First-principles data

Q: What does r²SCAN give for Ba4Mg3Cd (Im-3m)?
A: The cell volume per atom is 41 Å³/atom.

Task: estimate the PET-MAD-S 1.6 (machine-learned potential) result for A15 V3Sn (Pm-3n).
Answer: cell volume per atom 15 Å³/atom
Experimentally, it has a volume of 15.23 Å³/atom (diffraction).

Task: estimate the GGA-PBEsol result for CeCoSiH (P4/nmm).
Answer: cell volume per atom 14 Å³/atom

Q: What does PET-OMAD-S (machine-learned potential) give for rock-salt ZrC (Fm-3m)?
A: The cell volume per atom is 13 Å³/atom.
In the lab, it shows a volume of 12.98 Å³/atom (298 K, diffraction).